DFT results

## LiBrO$_4$ (P2/c, no. 13)
HSE06 hybrid DFT results
computed minimum direct band gap: 2.13 eV

## Cs$_2$CoAs$_2$ (Amm2, no. 38)
r2SCAN+rVV10 results
density ρ: 5.02 g/cm^3
E$_{compound}$ − E$_{competing}$ phases: 78 meV atom⁻¹
E$_{coh}$ per atom: 2.96 eV per atom

## CaMn$_2$Sb$_2$ (P4mm, no. 99)
r2SCAN meta-GGA results
largest atomic magnetic moment: 4.11 Bohr magnetons
magnetization: 0.00 T
energy advantage of parallel spin alignment over the best alternative arrangement: -278.4 meV per magnetic atom
experimental value: CaMn2Sb2 (P-3m1): ordered moment 3.46 μB (for Mn, neutron diffraction)

## KNiCl3 (P63/mmc)
r2SCAN+U results
ΔE$_f$: -1.53 eV per atom